Compound, Symmetry, experimental value, Theory, Remark, Heat of formation [eV atom⁻¹]
lanthanum diiodide (LaI2), Fm-3m, -, DFT (r2SCAN), -, -1.55
Ba3Al3Si2GeH3, R3, -, PET-OMAD-S (machine-learned potential), -, -0.50
TaMoN2, Pmm2, -, DFT (PBEsol), -, -0.92
ZrIn, P4/nmm, -, DFT (r2SCAN), -, -0.18
ScGaN2, R3m, -, DFT (PBEsol), -, -1.09
NbRuN, P4/nmm, -, TPSS, doubtful: it includes the strain energy of another functional's geometry, -0.62
L10 NbIr, -, -, LAK, -, -0.60
ZrNbN2, P-6m2, -, PET-OMAD-S (machine-learned potential), -, -1.64
TaRhAl2, P4/mmm, -, MACE-MPA-0 (machine-learned potential), -, -0.46
alpha-LiFeO2-type lithium indium oxide, -, -, DFT (r2SCAN), -, -1.99
Mo3Ag, Pm-3m, -, PBE+SOC, -, 0.41
6H-SiC, P63mc, "formation enthalpy -65.2 kJ/mol, or -0.338 eV/atom (6H, 298 K)", DFT (PBE), -, -0.27
Ta2RuCu, P4mm, -, DFT (PBEsol), -, -0.11
HfNiGe, F-43m, -, DFT (LDA), -, -0.84
Ta2WCN2, P3m1, -, DFT (r2SCAN), -, -0.90
CdPb2S2Se, I4/mmm, -, DFT (r2SCAN), -, -0.66
lead metaniobate (PbNb2O6), P-31m, -, DFT (r2SCAN), doubtful: it includes the strain energy of another functional's geometry, -2.49
MoAg2, Immm, -, PET-OMat-S (machine-learned potential), -, 0.60
AuAg2Sn, P3m1, -, DFT (PBEsol), -, 0.05
sodium azide (NaN3), R-3m, formation enthalpy 21.25 kJ/mol (298 K), DFT (LDA), doubtful: it includes the strain energy of another functional's geometry, -0.31
CsS2, I4/mmm, -, DFT (r2SCAN), -, -0.70
RuB2, Pmmn, -, MACE-MPA-0 (machine-learned potential), -, -0.31
ZnTe, F-43m, formation enthalpy -119.2 kJ/mol (experimental value from handbooks), DFT (PBEsol), -, -0.40
AlBN2, P-4m2, -, DFT (PBEsol), -, -1.11